DFT results

r2SCAN-L run on tetragonal TiIrRhIn (I4̄m2, tetragonal) finished: volume = 15.8 Å3/atom
r2SCAN run on BeZnS2 (Pmn21) finished: static dielectric constant = 8.0
r2SCAN run on cubic Sc₄PN₃ (Pm3̄m, cubic) finished: volume = 13.3 Å3/atom
HSE06 run on cubic NbMn₄Cd (F4̄3m, cubic) finished: volume = 17.8 Å3/atom
B3PW91 run on AgNaSn2Cl6 (R3) finished: calculated minimum vertical band gap = 4.833 eV
r2SCAN run on monoclinic CaMnS₂O₈ (C2/m, monoclinic), on the lattice of CaCoS2O8 finished: wavenumber of the lowest-lying optical phonon at the Brillouin zone centre (negative if imaginary) = -74.01 cm^-1
BEEF-vdW run on orthorhombic Mg₂ZnO₃ (Cmc2₁, orthorhombic) finished: volume = 12.4 Å3/atom
r2SCAN run on monoclinic Au₂Zn (C2/m, monoclinic) finished: electronic DOS in a window of about ±0.4 eV centered on the Fermi energy = 0.258 states/eV per atom, highest Γ-point phonon frequency of the simulation cell = 172.6 cm^-1
PBEsol run on orthorhombic BaAg₂SnS₄ (I222, orthorhombic), -2.4% uniaxial strain along [010] (remark: without LO-TO splitting) finished: top zone-centre optical mode = 344 cm^-1
HISS run on Heusler TiPd₂In finished: elastic constant C44 = 71.80 GPa, Poisson's ratio (Hill) = 0.385
r2SCAN run on tetragonal Pb₂AlNbO₆ (P4/mmm, tetragonal) finished: calculated band gap = 1.20 eV
r2SCAN run on trigonal Ca₃Zn₅S₅Se₃ (P3m1, trigonal) finished: volume = 24.7 Å3/atom
r2SCAN-L run on hexagonal RuGa₂Al₆ (P6̄2m, hexagonal) finished: calculated band gap = 0.00 eV
HSEsol run on tetragonal TiZn₂Si (P4/mmm, tetragonal) finished: compression modulus = 134 GPa
LDA run on trigonal ordered Ge₀.₅Sn₀.₅S₁.₅Te₀.₅ (P3m1, trigonal), -1.5% biaxial strain in the (0001) plane finished: volume = 21.4 Å3/atom
PET-OMat-S (machine-learned potential) run on rhombohedral Ba₂SrW₂O₉ (R3̄m, rhombohedral), +3.38% shear strain between [1-100] and [0001] finished: elastic strain energy = 2.613 meV atom⁻¹, shear stress = 1.727 GPa
MS2 run on rock-salt InP (Fm-3m) finished: formation energy from the elements = 0.00 eV/atom; vs observed: InP (F-43m): formation enthalpy -88.7 kJ/mol, or -0.46 eV/atom (298 K)
r2SCAN run on orthorhombic TaCr₂N (Cmmm, orthorhombic) finished: formation energy from the elements = -0.32 eV/atom
vdW-DF-cx run on orthorhombic Ca₂Pd₂Mg (Immm, orthorhombic) finished: electronic DOS in a window of about ±0.2 eV centered on the Fermi energy = 0.422 states/eV per atom
LDA run on hexagonal Ti₄Al₃ (P6/mmm, hexagonal) finished: compression modulus = 131 GPa
HSE06 run on tetragonal Cd₅OS₄ (I4̄m2, tetragonal) finished: volume = 23.3 Å3/atom
HSE06 run on WB2 (Cmmm) finished: volume = 8.7 Å3/atom; vs observed: WB2 (P6/mmm): volume 8.03 Å³/atom (diffraction)
r2SCAN run on triclinic Lu₅ScWO₁₂ (P1, triclinic) finished: formation energy from the elements = -3.60 eV/atom
r2SCAN run on tetragonal ordered Ga₀.₈Al₀.₂As (I4̄, tetragonal) finished: calculated band gap = 1.30 eV; vs observed: Ga0.8Al0.2As (alloy, F-43m): band gap 1.7 eV (film, host layers of quantum well solar cell)
HSE06 run on trigonal BaGa₂H₂ (P3̄m1, trigonal) finished: calculated band gap = 0.00 eV
MS0 run on Ag2ZnSiTe4 (I-4) finished: mh* (harmonic average over directions) = 0.212 m₀
SCAN+rVV10 run on H (Pa-3), at 3 GPa (remark: doubtful: the pseudopotential, basis or grid may have caused an error) finished: volume = 6.5 Å3/atom
r2SCAN-L run on orthorhombic RhAsTe (Pmn2₁, orthorhombic) finished: formation energy from the elements = -0.47 eV/atom
HSE06 run on cubic ordered Si₀.₇₅Ge₀.₂₅ (Fm3̄m, cubic) finished: formation energy from the elements = 0.65 eV/atom
HSE06 run on YIr2Zn (R3m) (remark: without LO-TO splitting) finished: top zone-centre optical mode = 226 cm^-1
PBEsol run on HfTi2Cu3 (P-3m1) finished: wavenumber of the lowest-lying optical phonon at the Brillouin zone centre (negative if imaginary) = 48.37 cm^-1
BEEF-vdW run on AlB2-type zirconium boride finished: electronic DOS in a window of about ±0.2 eV centered on the Fermi energy = 0.108 states/eV per atom